r2SCAN predicts that V3GaO9 (C2/c) (remark: without LO-TO splitting) has a highest phonon wavenumber at q = 0 (without LO–TO splitting) of 1043 cm-1.
r2SCAN predicts that NbBa3O6 (P1) (remark: without LO-TO splitting) has a highest phonon wavenumber at q = 0 (without LO–TO splitting) of 728 cm-1.
r2SCAN predicts that monoclinic aluminum niobate (remark: without LO-TO splitting) has a highest phonon wavenumber at q = 0 (without LO–TO splitting) of 934 cm-1.
r2SCAN+rVV10 predicts that γ-manganese sulfide (P63mc) (remark: without LO-TO splitting) has a highest phonon wavenumber at q = 0 (without LO–TO splitting) of 310 cm-1. When MnS (rock salt, Fm-3m) is measured, the highest zone-centre phonon is 185 cm⁻¹ (infrared reflectance).